{"compound": "TiPd", "space_group": "R-3m", "method": "PET-MAD-S 1.6 (machine-learned potential)", "volume [Å³ per atom]": 15.5, "observed": "TiPd (Pm-3m): volume 16.08 Å³/atom (diffraction)"}
{"compound": "Sr2SnPbO6", "space_group": "P4/mmm", "method": "r2SCAN", "volume [Å³ per atom]": 14.2}
{"compound": "Sb2Te3", "space_group": "R-3m", "system": "+3% biaxial strain in the (0001) plane", "method": "LDA", "volume [Å³ per atom]": 32.2, "observed": "unstrained Sb2Te3 (R-3m): volume 31.24 Å³/atom (diffraction)"}
{"compound": "GeBiGaSe4", "space_group": "I-4m2", "method": "optB88-vdW", "volume [Å³ per atom]": 27.0}
{"compound": "TaMo2ReS8", "space_group": "Pmm2", "system": "-0.5% biaxial strain in the (010) plane", "method": "PET-OMAD-S+D3(BJ) (machine-learned potential)", "volume [Å³ per atom]": 16.4}
{"compound": "ScGaO3", "space_group": "R3c", "method": "PBEsol", "volume [Å³ per atom]": 10.6}
{"compound": "hexagonal Na3P", "space_group": "P63/mmc", "method": "SevenNet-l3i5 (machine-learned potential)", "volume [Å³ per atom]": 23.5, "observed": "volume 23.32 Å³/atom (165 K, diffraction)"}
{"compound": "ZnBi2O6", "space_group": "P42/mnm", "method": "LAK", "volume [Å³ per atom]": 13.2}